rev-vdW-DF2 run on titanite-type CaSi₂O₅ in C2/c, monoclinic finished: a = 6.370 Å, b = 8.438 Å, c = 6.584 Å, unit cell parameter beta = 113.22 deg; vs experimental value: a = 6.342 Å (single crystal, single-crystal X-ray diffraction at room pressure, on the paper's own axes)
DFT (r2SCAN) run on hcp elemental cadmium finished: a = 2.956 Å, c = 5.846 Å; vs experimental value: a = 2.979, c = 5.616 Å (hcp, polycrystal, 298 K, powder x-ray diffraction)
hybrid DFT (HSE06) run on α-beryllium dichloride finished: a = 6.053 Å, b = 11.070 Å, c = 5.226 Å; vs experimental value: a = 5.285, b = 9.807, c = 5.227 Å (diffraction, on the paper's own axes)
PBE0 run on orthorhombic CuSe₃Br in Pmna, orthorhombic finished: a = 14.351 Å, b = 4.920 Å, c = 7.603 Å; vs experimental value: a = 14.363, b = 4.488, c = 7.696 Å (diffraction, on the paper's own axes)
MS2 run on iron(II) orthosilicate olivine finished: a = 9.939 Å, b = 5.753 Å, c = 4.601 Å; vs experimental value: a = 10.479, b = 6.087, c = 4.819 Å (diffraction, on the paper's own axes)
B3LYP run on type-II clathrate Na₃Si₁₇ finished: a = 14.890 Å; vs experimental value: a = 14.717 Å (single crystal, X-ray diffraction from)
RPBE run on β-nickel sulphide finished: a = 9.676 Å, c = 3.172 Å; vs experimental value: a = 9.62, c = 3.16 Å (millerite)
BEEF-vdW run on monoclinic LiSrBO₃ in P2₁/c, monoclinic finished: a = 6.673 Å, b = 6.715 Å, c = 7.882 Å, unit cell parameter beta = 123.60 deg; vs experimental value: a = 6.476, b = 6.684 Å (diffraction, on the paper's own axes)
RPBE run on cubic ruthenium diselenide in Pa3̄, cubic finished: a = 6.037 Å; vs experimental value: a = 5.92 Å (C2 (pyrite type))
vdW-DF-cx run on CdI2-type germanium(II) iodide in P3̄m1, trigonal finished: a = 4.199 Å, c = 6.841 Å; vs experimental value: a = 4.249, c = 6.833 Å (hexagonal, single crystal)
rev-vdW-DF2 run on neighborite (sodium magnesium trifluoride) finished: a = 5.533 Å, b = 7.699 Å, c = 5.373 Å; vs experimental value: a = 5.49, b = 7.668, c = 5.362 Å (diffraction, on the paper's own axes)
LAK run on B32 LiIn finished: a = 6.977 Å; vs experimental value: a = 6.8 Å (B32)
r2SCAN0 run on tetragonal lanthanum copper oxyselenide in P4/nmm, tetragonal finished: a = 4.054 Å, c = 8.842 Å; vs experimental value: a = 4.067, c = 8.801 Å
r2SCAN+D3 run on cubic niobium-three-tin finished: a = 5.276 Å; vs experimental value: a = 5.293 Å (A15, 298 K)
DFT (LDA) run on tetragonal ADA (monoammonium arsenate) finished: a = 7.453 Å, c = 7.698 Å; vs experimental value: a = 7.699 Å (298 K)
optB88-vdW run on delafossite CuInO2 in R-3m finished: a = 3.337 Å, c = 17.488 Å; vs experimental value: a = 3.292, c = 17.388 Å (delafossite)
HSE06+D3 run on BaSm2ZnO5 in Pnma finished: a = 12.424 Å, b = 5.746 Å, c = 7.128 Å; vs experimental value: a = 12.588, b = 5.812, c = 7.205 Å (diffraction, on the paper's own axes)
r2SCAN+D4 run on cubic thallium manganese trichloride finished: a = 4.978 Å; vs experimental value: a = 5.02 Å (G0, cubic perovskite, 330 K)
revTPSS run on hexagonal DyCuGe in P6₃mc, hexagonal finished: a = 4.212 Å, c = 7.088 Å; vs experimental value: a = 4.231, c = 7.179 Å (polycrystal, 300 K, powder XRD)
RPBE run on TeI4 in I41/amd (remark: it relaxed far from the starting structure) finished: a = 20.575 Å, c = 13.271 Å; vs experimental value: a = 16.12, c = 11.2 Å (tetragonal, X-ray diffraction)
RPBE run on CrP4 in C2/c finished: a = 5.229 Å, b = 10.838 Å, c = 5.805 Å, unit cell parameter beta = 110.64 deg; vs experimental value: a = 5.192, b = 10.761, c = 5.77 Å (powder X-ray diffraction, on the paper's own axes)
BEEF-vdW run on rock-salt sodium fluoride finished: a = 4.731 Å; vs experimental value: a = 4.634 Å (powder, X-ray diffraction)
PBE0 run on niobium tin carbide MAX phase finished: a = 3.245 Å, c = 13.698 Å; vs experimental value: a = 3.24, c = 13.8 Å (MAX phase)
DFT-PBEsol run on NbMn2 in P63/mmc finished: a = 4.753 Å, c = 7.799 Å; vs experimental value: a = 4.891, c = 7.969 Å (MgZn2 type (C14))